Calculated properties

- double perovskite Ba2O6TaY [Fm-3m], compare: mixture: PBEsol E_g (PBEsol) 3.45 eV; vs lab value: band gap 4.6 eV (powder, diffuse reflectance)
- AsMnNaO7P [P1]: PBE+U maximum local magnetic moment 3.43 Bohr magnetons, J_s 0.00 T, energy of the lowest non-ferromagnetic order relative to the ferromagnetic state -1 meV per magnetic atom
- Al3CuPd2Zr3 [P-62m]: r2SCAN K_0 140 GPa
- CoMg4O5 [I4/m]: r2SCAN+U density 4.19 g cm⁻³, decomposition energy (negative if stable) 1 meV atom⁻¹